Calculated properties

According to r2SCAN, the (102) surface plane of BeCu2SiTe4 (I-4) (remark: may be polar) has a specific surface energy of 0.47 J/m2.
According to r2SCAN, IrTa2 (P42/mnm) has a ΔE_f of -0.58 eV per atom.
According to r2SCAN, the (110) surface plane of HgMgS2 (I-42d) has an IP of 6.36 eV.
At the r2SCAN+rVV10 level, B1 rubidium chloride shows a calculated density of 2.86 g cm⁻³, an energy relative to the most stable decomposition products of -352 meV/atom and an E_coh of 3.35 eV per atom. In the lab, it shows a density of 2800 kg/m³ (cubic, 298 K) and a cohesive energy of 639 kJ/mol (heats of formation).
According to r2SCAN, MgHgZn2Se4 (I-42m) has a V/N of 25.1 Å³ per atom.
According to r2SCAN+rVV10, InBiSe3 (R3m) has a calculated density of 6.85 g cm⁻³, an energy relative to the most stable decomposition products of 4 meV/atom and an E_coh of 3.21 eV per atom.
At the r2SCAN level, Mg2BiN3 (C2/m) (no spin) shows a ΔE_f of -0.16 eV per atom.
At the r2SCAN level, the (103) surface of SrCa3Pt (Pbcm) shows a specific surface energy of 0.54 J/m2.
At the HSE06 level, ZrGe4O10 (P-1) shows a calculated electronic band gap of 3.99 eV.
At the the study of a defect (r2SCAN, against HSE06's band edges) level, substitutional mercury on the germanium site in Ge3Si13 (P1) shows an E_f(defect) at E_F = (E_V + E_C)/2 for the most favorable chemical potentials of 2.26 eV.
According to HSE06, Ir2BaO6 (P-31m) has a ΔE_f of -1.23 eV per atom.
According to RPA, on RPBE's structures, the (001) surface plane of CuHf3O (Cmcm) has a RPA adsorption energy of CO of -2.80 eV.
At the r2SCAN level, ReGd2O5 (P4/n) shows a maximum on-site magnetic moment of 6.85 μB, a net magnetization of 0.00 T and an energy by which FM order is favored over the best competing order of -2 meV per magnetic atom.
According to r2SCAN, MnCaSrO4 (I4mm) has a bulk modulus K of 148 GPa.
According to r2SCAN, Sr2Cs3Br7 (I4/mmm) has a net magnetic moment μ of 0.00 μ_B/atom.
According to r2SCAN, the (101) surface plane of chalcopyrite zinc germanium diarsenide has a specific surface energy of 0.75 J/m2.
At the HSE06 level, bismuth disulfide (C2/m) shows a calculated electronic band gap of 1.64 eV. In the lab, it shows an optical gap of 1.1 eV (at an unstated temperature, by UV-Vis-NIR spectroscopy).
At the r2SCAN+rVV10 level, In2SbP (I-42d) shows a calculated E_g^dir of 0.48 eV.
According to HSE06, potassium trivanadate (P21/m) has a calculated electronic band gap of 3.47 eV. As measured, it has a band gap of 1.91 eV (powder, diffuse reflectance).
At the r2SCAN level, Ti3Pd5 (P4/mmm) shows a shear modulus of 48 GPa and an E-modulus of 133 GPa.
According to HSE06 with spin-orbit coupling where it matters, over all directions, MoBi6O12 (R-3) has a conduction-band effective mass of 0.98 m0.
According to HSE06, scheelite-type holmium vanadate (remark: 4f levels left out) has a calculated electronic band gap of 4.31 eV. Measurements on HoVO4 (I41/amd) find a band gap of 3.79 eV (optical absorption).
At the r2SCAN level, Ti3GeC2 (P63/mmc) shows a calculated density of 5.42 g cm⁻³, an energy relative to the most stable decomposition products of -9 meV/atom, an E_coh of 6.48 eV per atom and a N(E_F) of 0.33 per eV per atom. Measurements on it find a density of 5.55 g/cm³.
At the r2SCAN level, Zn2TeO5 (C2/c) shows a calculated density of 6.29 g cm⁻³, an energy relative to the most stable decomposition products of 20 meV/atom and an E_coh of 3.80 eV per atom.
According to r2SCAN, interstitial cobalt in WTa (Fd-3m) has a volume occupied by a single inserted Co atom of 18.7 Å^3 and a change in the cell's net magnetic moment due to a single cobalt interstitial of 0.00 μB.
According to a learned potential, on slabs that it relaxed and DFT didn't, MgSnAs2O8 (C2/m) has a weighted surface energy ⟨γ⟩ from the Wulff construction (slabs optimised with an ML potential, not with DFT) of 0.94 J/m2, an area fraction of the dominant facet family in the Wulff shape (MLIP-relaxed slabs, no DFT relaxation) of 38 %, a Wulff shape flatness (MLIP-relaxed slabs, no DFT relaxation) of 1.69, an equilibrium crystal shape (ECS) elongation from MLFF-relaxed slabs without DFT relaxation of 1.14 and a Wulff shape sphericity (MLIP-relaxed slabs, no DFT relaxation) of 0.852.
According to band alignment in G0W0 (on r2SCAN's bands), the (110) surface plane of BeZnSi2N4 (I-4) (remark: from the mean of two faces 0.9 eV apart) has an ionization energy (G0W0) of 7.97 eV and a G0W0 electron affinity of the most stable surface of 2.50 eV.
According to r2SCAN, Mg6Se5S (C2/m) has a calculated E_g^dir of 2.69 eV.
At the r2SCAN level, the (100) surface plane of Al2AsP (P-4m2) shows a specific surface energy of 0.94 J/m2.
At the r2SCAN+rVV10 level, Bi2CuO4 (P4/ncc) shows a V/N of 14.7 Å³ per atom. When it is measured, the volume is 14.96 Å³/atom (2 K, diffraction).
According to r2SCAN+rVV10, against HSE06's band edges, substitutional germanium on the sulfur site in Cd5SeS4 (R3m) has a donor level below the CBM of 1.00 eV, an E_A − E_V of 1.26 eV and a deepest defect transition level, from the nearer of the VBM and CBM of 0.72 eV.
According to a hybrid's calculation of manganese's light (HSE06 ΔSCF on r2SCAN+U's structure, scaled to measurement), CaTeO4 (Pbcn) has a Mn²⁺ emission energy of 2.242 eV.